{"formula": "Bi2Se3", "sg": "Cmcm", "experimental value": "Bi2Se3 (R-3m): bulk modulus 32.9 GPa (powder, equation-of-state fit)", "xc": "r2SCAN+rVV10", "bulk modulus [GPa]": 33}